- BiNiHf (#216): sX-LDA computed E_gap 0.00 eV
- stannous oxide (#31): rVV10 (remark: without LO-TO splitting) highest-frequency Γ mode without LO–TO splitting 464 cm-1
- Ti2RuZn (P4/mmm): HSE DOS near E_F (about ±0.4 eV) 0.314 states/eV per atom
- CrTiNa2Te4 (#10): GGA-PBEsol computed E_gap 0.00 eV
- Co2TaB2 (#139), -2.25% biaxial strain parallel to (110): r²SCAN (remark: without LO-TO splitting) highest-frequency Γ mode without LO–TO splitting 739 cm-1
- Li4SrP2 (#166): HISS computed E_gap 1.96 eV
- CuMgKS2 (#13): HISS computed direct band gap 4.300 eV
- NbNS (Immm): PBEsol+DMFT maximum long-time d-shell magnetic moment in the paramagnetic phase 0.075 μB, max. d-shell μ_inst 1.578 μB, quasiparticle mass renormalisation 1.085
- Sr2CuO2Se (P4/mmm): GGA-PBEsol computed E_gap 0.00 eV
- vacancy-ordered double perovskite rubidium hexachlorostannate, +2% strain along the [001] axis, no transverse cell relaxation: HSE computed direct band gap 3.875 eV [experiment: unstrained Rb2SnCl6 (Fm-3m): optical gap 4.42 eV (powder, diffuse reflectance)]
- SnSi2 (#119), +1% biaxial strain parallel to (001): evGW0@r2SCAN computed direct band gap 0.743 eV
- CdPdAu6 (I4/mmm): r²SCAN mean atomic volume 17.4 Å³ per atom
- Al4AsSb3 (#160): HSEsol+SOC computed direct band gap 0.810 eV
- Ti3WRu2 (P4/mmm): DFT-LDA DOS near E_F (about ±0.2 eV) 0.596 states/eV per atom
- Hf3BN2 (#71), -1.5% biaxial strain parallel to (001): HSE03 mean atomic volume 12.1 Å³ per atom
- LaBrI2 (#11): PET-OMat-S (machine-learned potential) polycrystalline shear modulus in the Voigt-Reuss-Hill approximation 9.99 GPa, Hill Young's modulus E_H 25.24 GPa, Voigt-Reuss-Hill Poisson ratio ν_VRH 0.264, longitudinal sound velocity v_l (polycrystalline) 2.447 km s⁻¹, transverse wave speed c_T in a polycrystalline solid 1.387 km s⁻¹, Debye characteristic temperature from elastic data 136.8 K